DFT results

- tetragonal BaMgBiF (P4/nmm), Fe_Mg center, substituted fraction x = 1/8: r²SCAN ΔE_sub 2.03 eV
- hexagonal AgCu6In (P-6m2), C_i^0 center, 24-atom cell, chemical potentials of the pure elements: PBEsol ΔE_f 3.10 eV
- monoclinic Pt7Ag5(100) surface (P2/m), 5.9 Å thick: r²SCAN+SOC computed energy gap 0.00 eV
- tetragonal CaAg2Zn2(100) surface (I4/mmm), 6.3 Å thick: PBEsol surface energy σ 0.93 J/m²
- tetragonal Nb2Co2In (P4/mbm): PET-OMat-S (machine-learned potential) minimum optical phonon frequency ω_min at the Γ point (imaginary modes negative) 92.93 cm^-1
- monoclinic C8N4H24BrCl (P21): LDA (remark: doubtful) reciprocal of the direction-averaged inverse hole effective mass 3.835 m_0
- orthorhombic BaSrMg2In6 (C222): MS0 N(E) within ~0.4 eV of E_F 0.296 states/eV per atom, SrMgIn3–BaMgIn3 mixing energy (I-4m2 endmembers as reference) 2.428 meV per atom
- Co, (0001) film, about 10 Å thick: LDA N(E) within ~0.2 eV of E_F 0.960 states/eV per atom, spin polarization near the Fermi level -66.78 %, largest atomic spin magnetic moment 1.707 Bohr magnetons
- tetragonal BaSr2Sc2O6 (I4/mmm), Mg_Sr center, substituted fraction x = 1/6: HSE06 (remark: doubtful: it includes the strain energy of another functional's geometry) ΔE_sub 1.85 eV
- Cd4Se3Te (Pc), P substituting for Se (site 1 of 3), 1 in 12: HSE06 (remark: doubtful: the k-mesh, or the interpolation on it, may be too coarse) computed widest band gap in the vicinity of the Fermi level 1.291 eV
- rhombohedral HfZrCS (R3m), V_C^0 center, 28-atom cell, chemical potentials of the pure elements: r²SCAN+SOC (remark: doubtful: it includes the strain energy of another functional's geometry) ΔE_f 3.75 eV
- CaPtAl (Pnma): HSEsol N(E) within ~0.4 eV of E_F 0.410 states/eV per atom
- orthorhombic IrWO5 (Amm2), N_O center (next to 2 W), 10% N substitution: r²SCAN a-axis lattice constant 3.725 Å, lattice parameter b 3.924 Å, lattice parameter c 12.45 Å, ⟨d⟩ from the doped site to its 2 NNs 1.848 Å, atomic volume change ΔΩ/Ω_0 -0.016 %
- trigonal GaBPSb (P3m1), V_Sb^0 center, 36-atom supercell: r²SCAN (remark: doubtful: the result may have an error that comes from the set-up or the analysis) mean outward relaxation of the nearest neighbours around the defect 0.328 Å
- rhombohedral YScO3(10-11) surface (R-3), 4.5 Å thick: PBEsol ionization potential 3.95 eV
- tetragonal Mg2WRh3 (P4/mmm), V_Mg^0 center, 24-atom cell, chemical potentials of the pure elements: optB86b-vdW (remark: doubtful: it includes the strain energy of another functional's geometry) ΔE_f 2.70 eV
- tetragonal Na3SbS4, H_i^0 center, 32-atom supercell: PBEsol net spin magnetic moment per cell 0.998 Bohr magnetons, largest atomic spin magnetic moment 0.194 Bohr magnetons
- rhombohedral MgCd3S2Se2(11-20) surface (R3m), 4.2 Å thick: HSE03 (remark: doubtful: it includes the strain energy of another functional's geometry) surface energy σ 0.31 J/m²
- tetragonal Sc2Cu4Ga3Al (P-4m2), Ni_Cu center (site 1 of 3), substituted fraction x = 1/16: MACE-MPA-0 (machine-learned potential) ΔE_sub -0.34 eV
- monoclinic AgNCO (P21/m), freestanding sheet, 1 monolayer: vdW-DF-C09 electron effective mass 6.75 m_0
- monoclinic CaPb2SnTe4 (P2/m), Sn_Te^0 center (next to 1 Ca, 3 Pb and 2 Sn), 32-atom supercell: PBEsol (remark: doubtful) net spin magnetic moment per cell 0.423 Bohr magnetons, largest atomic spin magnetic moment 0.074 Bohr magnetons
- tetragonal CaIr2SiGe(100) surface (I4mm), 6.2 Å thick: LDA E_vac − E_F 4.59 eV
- Pt5S5Se3Te2 (P3m1), Bi substituting for Se (site 1 of 3), 1 in 9: MS-PBEl (remark: doubtful: it includes the strain energy of another functional's geometry) ΔE_sub 0.78 eV
- orthorhombic Ca2SnO4 (Pbam): r²SCAN mean atomic volume 13.0 Å³ per atom [experiment: volume = 13.02 Å³/atom (diffraction)]